First-principles data

When N1 Sc2 Si2 Y2 [I4/mmm] is calculated with HISS, the mean atomic volume is 19.6 Å3/atom.
We ran SevenNet-0 (machine-learned potential) on Cu1 Ge1 In1 O6 Si1 [R3] and found that its mean atomic volume is 10.0 Å3/atom.
We ran mBEEF on LaAlGe [P6/mmm] (on the lattice of LaGaGe) and found that its N(E) within ~0.2 eV of EF is 0.296 states/eV per atom.
We ran DD-RSH-CAM on B3 N2 P1 [I-4m2] (P = 5 GPa) and found that its calculated direct gap Eg,dir is 2.715 eV.
Experimentally, unstrained SeO2 (P42/mbc) has a volume of 14.75 Å³/atom (286 K, diffraction). When beta-selenious anhydride [Pmc21] (biaxially strained by +0.8% in the (001) plane) is calculated with optB88-vdW, the mean atomic volume is 14.4 Å3/atom.
We ran vdW-DF3-opt1 on Ag1 B1 Se2 [C2/c] and found that its calculated band gap Eg is 1.11 eV.
When Cu2 S1 Se3 Si1 Zn1 [Cm] (biaxially strained by +1.6% in the (001) plane) is calculated with hybrid DFT (HSE06), the calculated direct gap Eg,dir is 1.665 eV, the total energy per atom referenced to zero strain is 2.884 meV/atom and the ⟨σ∥⟩ (tension positive) is 1.372 GPa.
When LaBiRuAlO6 [R3] is calculated with DFT-PBEsol, the incompressibility is 184 GPa.
We ran hybrid DFT (HSE06) on Ca1 Cu2 O3 [Pmmn] and found that its mean atomic volume is 12.4 Å3/atom.
We ran DFT (r2SCAN) on Al1 Ca1 In1 Se4 [I-4] and found that its effective mass of electrons is 0.33 mₑ.
Measurements on unstrained ZnSe (F-43m) find a thermal conductivity of 18 W/(m K) (polycrystal, CVD). When zinc-blende ZnSe [F-43m] (biaxially strained by +2% in the (110) plane) is calculated with PET-MAD-S 1.6 (machine-learned potential), the Tr(κL)/3 at 300 K is 18.77 W/(m·K) and the Tr(κL)/3 at 300 K with zero isotopic mass variance is 20.13 W/(m·K).
We ran hybrid DFT (HSE06) on Ag1 Au1 Sn1 [R-3m] (remark: doubtful: it includes the strain energy of another functional's geometry) and found that its energy relative to the F-43m phase is 20.74 meV/atom.